Calculated properties

Measurements on CoNi3 (alloy, Fm-3m) find a saturation moment per atom of 0.9625 μB (magnetic induction). Measurements on CoNi3 (Fm-3m) find an ordered moment of 1.9 μB (for Co, neutron diffraction).
Q: What does r²SCAN give for L12-ordered CoNi3?
A: The largest atomic moment is 2.08 μB, the magnetisation is 1.14 T, the size of the spin polarisation at Fermi level is 80 % and the lead of parallel spins over the best other order is 70 meV per magnetic atom.

Q: What does r²SCAN give for tetragonal Al4Co2Mn (I4/mmm, No. 139)?
A: The largest atomic moment is 3.01 μB, the magnetisation is 0.17 T, the size of the spin polarisation at Fermi level is 34 % and the lead of parallel spins over the best other order is 10 meV per magnetic atom.